Computed values

1. K1 P2 Sb1 in Fd-3m, no. 227: SevenNet-l3i5 (machine-learned potential) formation energy 0.6 eV/atom
2. HfSnN2F2 in P-4m2: SevenNet-l3i5 (machine-learned potential) (remark: without LO-TO splitting) highest zone-center phonon 609 cm-1
3. Ba1 Cr2 Ga2 O7 in C2/c, no. 15: PBE+U lattice constant a 14.07 Å, lattice constant b 9.516 Å, lattice constant c 5.896 Å, β of the conventional cell 103.1 °
4. Ag3Br2I in I4/mmm: MACE-MPA-0 (machine-learned potential) volume 27 Å³/atom
5. Co1 Pt1 Ru1 Si6 in Imm2, no. 44, +1.5% biaxial strain in the (100) plane, other dimensions held: LDA density of states within about 0.2 eV of the Fermi level 0.269 states/eV per atom
6. B6O in R-3m, +1.6% uniaxial strain along [1-100], other dimensions held: PBEsol energy relative to the unstrained cell 3.270 meV/atom, uniaxial stress, positive in tension 9.242 GPa
7. Ce1 H6 Sr1 in R-3m, no. 166, +1.12% shear strain between [0001] and [1-100]: PBEsol mean distance to the nearest neighbour 2.119 Å, shortest distance from Ce to its first shell of neighbours 2.242 Å, longest distance from Ce to its first shell of neighbours 2.467 Å
8. Cu2 O2 Pb1 in C2/c, no. 15, -2.25% biaxial strain in the (001) plane: revPBE+D3(BJ) electron effective mass 0.41 m_e
9. Cd1 Hg1 S1 Se1 in P3m1, no. 156: MACE-MPA-0 (machine-learned potential) volume 29 Å³/atom
10. CrAuO2 in R-3m, at 10 GPa: PBEsol bulk modulus 232 GPa
11. CoNi2Al3 in P4/mmm, -1% biaxial strain in the (001) plane: r²SCAN calculated band gap 0.0 eV
12. low quartz (SiO2), +3% uniaxial strain along [0001], other dimensions held: PBEsol (remark: doubtful) hole mass (harmonic mean over directions) 3.434 m_e
13. Sn1 Ti2 Zn1 in Pmmm, no. 47, at 6 GPa: PBEsol lowest optical phonon at the zone centre (negative if imaginary) 124.1 cm⁻¹
14. Sn3 Y1 in Pm-3m, no. 221: PBEsol volume 25 Å³/atom
15. Se2 Ti1 in P42/nmc, no. 137: LDA formation energy -0.8 eV/atom
16. In1 Pb1 S2 in P4/mmm, no. 123: MACE-MPA-0 (machine-learned potential) volume 25 Å³/atom
17. Ga2 In4 P3 Sb3 in P3m1, no. 156: PBEsol volume 28 Å³/atom
18. Bi2 Ge1 Te4, ultrathin sheet, +0.5% biaxial strain in its plane: PBEsol lowest optical phonon at the zone centre (negative if imaginary) 31.55 cm⁻¹
19. Pd in Fd-3m, no. 227: MEAM (force field) longitudinal speed of sound in a polycrystal 4.981 km/s, transverse speed of sound in a polycrystal 2.776 km/s, elastic Debye temperature 364.6 K [measured: Pd (Fm-3m): longitudinal speed of sound = 4372 m/s (polycrystal, 293 K); Pd (fcc, Fm-3m): transverse speed of sound = 1900 m/s; Pd (phase not stated): Debye temperature = 274 K (calorimetric, from low-temperature heat capacity)]
20. Nb4CN3 in Cmmm: SevenNet-0 (machine-learned potential) (remark: without LO-TO splitting) highest zone-center phonon 571 cm-1
21. Br1 I1 Pb1, ultrathin sheet: r²SCAN (remark: doubtful) ionization potential 6.8 eV
22. AlCu2InO4 in P-3m1, -1.6% biaxial strain in the (0001) plane: PBE+D3(BJ) volume 12 Å³/atom
23. Pt3 S1 Se5 in P3m1, no. 156, on the lattice of Sn3SSe5: rev-vdW-DF2 electron effective mass 0.27 m_e
24. O5 Ti3 in C2/m, no. 12, +1% biaxial strain in the (100) plane: GFN1-xTB (tight binding) volume 10 Å³/atom [measured: unstrained O5 Ti3 (C2/m): volume = 10.93 Å³/atom (diffraction)]
25. Ni1 Se2 Zn1 in R-3m, no. 166, -0.8% biaxial strain in the (0001) plane: PBEsol density of states within about 0.2 eV of the Fermi level 0.564 states/eV per atom, mean Fermi velocity 5.417 10⁵ m/s, energy relative to the unstrained cell 0.867 meV/atom, mean in-plane stress, positive in tension -1.165 GPa
26. Co2PtSi6 in I4/mmm: PBE density of states within about 0.2 eV of the Fermi level 0.288 states/eV per atom
27. Ca1 Cl2 H2 Rb2 in P4/mmm, no. 123: r2SCAN+D3(BJ) calculated smallest direct gap 4.216 eV
28. AlBSb2 in R3m, +2.25% biaxial strain in the (0001) plane: PET-MAD-S 1.6 (machine-learned potential) energy relative to the unstrained cell 9.371 meV/atom, mean in-plane stress, positive in tension 2.734 GPa
29. ordered Mg0.25Cd0.75S in R3m, no. 160: MACE-MPA-0 (machine-learned potential) volume 25 Å³/atom
30. Mg2 O4 Zr1 in Fd-3m, no. 227: PBE volume 12 Å³/atom
31. Co1 Cu1 P1 Sb1 in P3m1, no. 156: PBE formation energy -0.1 eV/atom
32. ordered Sc0.5Al0.5N in P3m1, no. 156: PBE formation energy -1.4 eV/atom